Simulation summary

orthorhombic GaNi4Y in Cmmm, using the YNi4Si cell parameters by PET-OMat-S (machine-learned potential) (remark: without LO-TO splitting) -> highest Γ-point phonon frequency 338 1/cm
trigonal Br3FH2Sc2 in P3m1 by rVV10 (remark: without LO-TO splitting) -> highest Γ-point phonon frequency 1200 1/cm
TiMnIrSn in F-43m by DFT (r2SCAN) (remark: without LO-TO splitting) -> highest Γ-point phonon frequency 246 1/cm
Nb3Pt2 in I4/mmm by DFT-PBEsol (remark: without LO-TO splitting) -> highest Γ-point phonon frequency 242 1/cm
triclinic BrCl2Y in P1 by rVV10 (remark: doubtful: it relaxed to a cell whose proportions differ from the given one's by over 8%; without LO-TO splitting) -> highest Γ-point phonon frequency 261 1/cm
orthorhombic Au2Pd3Ti in Cmmm by DFT (r2SCAN) (remark: without LO-TO splitting) -> highest Γ-point phonon frequency 221 1/cm
tetragonal AgCu3Pd2 in P4/mmm by PET-OMAD-S (machine-learned potential) (remark: without LO-TO splitting) -> highest Γ-point phonon frequency 217 1/cm
rhombohedral KNbO3 in R3m, uniaxial [1-100] strain of +1.5%, laterally clamped by DFT-PBEsol (remark: without LO-TO splitting) -> highest Γ-point phonon frequency 568 1/cm; vs experimental value: unstrained KNbO3 (R3m): highest zone-centre phonon = 600 cm⁻¹ (A1(TO) frequency)
tetragonal CaO4W in I41/a by DFT-PBEsol (remark: without LO-TO splitting) -> highest Γ-point phonon frequency 906 1/cm; vs experimental value: highest zone-centre phonon = 912 cm⁻¹ (scheelite, quoted from earlier observation)
hexagonal Al3Ni2Y in P6/mmm by hybrid DFT (HSE06) (remark: without LO-TO splitting) -> highest Γ-point phonon frequency 478 1/cm
TaCrC in P3m1, +0.75% biaxial strain in the (11-20) plane by PET-OMat-S (machine-learned potential) (remark: without LO-TO splitting) -> highest Γ-point phonon frequency 638 1/cm
triclinic BaLaNbO6Zn in P1 by hybrid DFT (HSE06) (remark: without LO-TO splitting) -> highest Γ-point phonon frequency 770 1/cm
tetragonal HfSb2 in P4/nmm, +6.75% shear, axes [110] and [001] by hybrid DFT (HSE06) (remark: without LO-TO splitting) -> highest Γ-point phonon frequency 204 1/cm
tetragonal LaOY2Zr in P4/mmm by DFT-PBEsol (remark: without LO-TO splitting) -> highest Γ-point phonon frequency 358 1/cm
tetragonal BaCaN2Pt2 in P-4m2 by DFT-PBEsol (remark: doubtful: two programs disagree under PBEsol; without LO-TO splitting) -> highest Γ-point phonon frequency 840 1/cm
triclinic P4RuSi4 in P1 by MACE-MPA-0 (machine-learned potential) (remark: without LO-TO splitting) -> highest Γ-point phonon frequency 436 1/cm
monoclinic BiCa3Pb6Sb2 in C2/m, using the Ca3In6BiSb2 cell parameters by PET-OMat-S (machine-learned potential) (remark: without LO-TO splitting) -> highest Γ-point phonon frequency 169 1/cm
trigonal ordered Ge0.25Si0.75 in P3m1, at p = 4 GPa by DFT-PBEsol (remark: without LO-TO splitting) -> highest Γ-point phonon frequency 513 1/cm; vs experimental value: Ge0.25Si0.75 (diamond-type random alloy, Fd-3m): highest zone-centre phonon = 502 cm⁻¹ (film, 300 K, Raman scattering)
HfZr5Rh4Cu2 in I4mm, +3% biaxial strain in the (110) plane by DFT-PBEsol (remark: without LO-TO splitting) -> highest Γ-point phonon frequency 220 1/cm
rhombohedral La2O3 in R-3 by DFT-PBEsol (remark: without LO-TO splitting) -> highest Γ-point phonon frequency 537 1/cm; vs experimental value: La2O3 (P-3m1): highest zone-centre phonon = 408 cm⁻¹ (single crystal, Raman spectroscopy)
cubic InOSn3 in Pm-3m, (001)-plane biaxial strain: -1% by SevenNet-l3i5 (machine-learned potential) (remark: without LO-TO splitting) -> highest Γ-point phonon frequency 84 1/cm
orthorhombic NTi2 in Pnnm, using the Hf2N cell parameters by SevenNet-0 (machine-learned potential) (remark: without LO-TO splitting) -> highest Γ-point phonon frequency 347 1/cm
tetragonal AlMg2NaS4 in I-42m, (100)-plane biaxial strain: -2.4% by DFT (r2SCAN) (remark: without LO-TO splitting) -> highest Γ-point phonon frequency 455 1/cm
tetragonal InRu2Sn in P4/mmm by hybrid DFT (HSE06) (remark: without LO-TO splitting) -> highest Γ-point phonon frequency 233 1/cm
tetragonal Cl4Cu2Zn in P-42m by DFT (r2SCAN) (remark: without LO-TO splitting) -> highest Γ-point phonon frequency 284 1/cm
orthorhombic GeO8SiSr4 in F222, +2.25% shear, axes [100] and [001] by hybrid DFT (HSE06) (remark: without LO-TO splitting) -> highest Γ-point phonon frequency 889 1/cm
rhombohedral InPbTe in R-3m by r²SCAN+rVV10 (remark: without LO-TO splitting) -> highest Γ-point phonon frequency 171 1/cm
AgCu2Zn4 in I4/mmm by PET-OMAD-S (machine-learned potential) (remark: without LO-TO splitting) -> highest Γ-point phonon frequency 275 1/cm
rhombohedral ClLa2O in R-3m by DFT-PBEsol (remark: without LO-TO splitting) -> highest Γ-point phonon frequency 334 1/cm
MgTiIrTl in F-43m by PET-OMAD-S (machine-learned potential) (remark: without LO-TO splitting) -> highest Γ-point phonon frequency 294 1/cm
MgTe in R-3m, +1% biaxial strain in the (0001) plane, other dimensions held by rev-vdW-DF2 (remark: without LO-TO splitting) -> highest Γ-point phonon frequency 242 1/cm
hexagonal AsLiSr in P-6m2 by DFT (LDA) (remark: without LO-TO splitting) -> highest Γ-point phonon frequency 420 1/cm